Crystal, Space group, System, Method, Result, observed
Ca-Au-Bi compound CaAuBi, "F-43m, cubic", (100)-oriented surface, r2SCAN meta-GGA, work function 3.6 eV, -
wurtzite-derived Mg2PN3, -, -, r2SCAN meta-GGA, computed band gap 4.2 eV, "band gap 5.3 eV (powder, N K-edge X-ray emission and absorption spectroscopy)"